Simulation summary

compound; space group; case; lab value; functional; remark; result
TiHI; P63/mmc; -; -; DFT (PBE); -; formation energy -0.08 eV/atom
GeSn3S5Se3; Pm; -; -; PBE+D3(BJ); -; hole mass (harmonic mean over directions) 0.647 m_e
Ca2ZrSnO6; Pmm2; -; -; mBJ; -; calculated smallest direct gap 4.725 eV
magnesium tin nitride; R-3m; -; -; DFT (PBEsol); -; volume 11.2 Å³/atom
MoSeTe; P-6m2; (0001)-plane biaxial strain: +0.5%; -; PBE+D3(BJ); -; strain normal to the (0001) plane -0.217 %
FeScO3; R32; -; -; rigid-ion Morse (force field); not the ground state; bulk modulus 221 GPa
In3GaAs3Bi; Amm2; -; -; DFT (PBEsol); without LO-TO splitting; highest zone-center phonon frequency 209 cm-1
Ni2NBr; P3m1; -; -; PET-OMat-S (machine-learned potential); -; lowest optical phonon at the zone centre (negative if imaginary) -55.38 cm⁻¹
WMoO6; P21; uniaxially strained by +1.5% along [100]; -; DFT (PBEsol); doubtful: the cells may differ in a second way, such as a distortion that only some of them made, so their differences needn't come from the stated change; "hole mass (harmonic mean over directions) 1.879 m_e; energy relative to the unstrained cell 0.806 meV/atom"
SiTi; Fm-3m; (001)-plane biaxial strain: -1%; -; r2SCAN meta-GGA; -; volume 16.2 Å³/atom
Pb3WO5BrCl; Cmcm; (010)-plane biaxial strain: -1%; -; DFT (PBE); doubtful; mean electron effective mass 1.72 m_e
V2NbMoO8; Cmmm; under uniaxial strain of +1.6% in the [001] direction, other dimensions fixed; -; DFT (PBEsol); -; net magnetic moment 0.31 μB/atom
vanadium mononitride; P63/mmc; -; VN (Fm-3m): volume 8.77 Å³/atom (diffraction); PET-OMat-S (machine-learned potential); -; volume 8.6 Å³/atom
NbSi5C6; P3m1; -; -; PET-OMat-S (machine-learned potential); -; volume 11.1 Å³/atom
WMoS4; C2/m; -; -; r2SCAN+rVV10; doubtful; mean electron effective mass 0.56 m_e
ScInGa2O6; R3; -; -; MACE-MPA-0 (machine-learned potential); -; volume 11.2 Å³/atom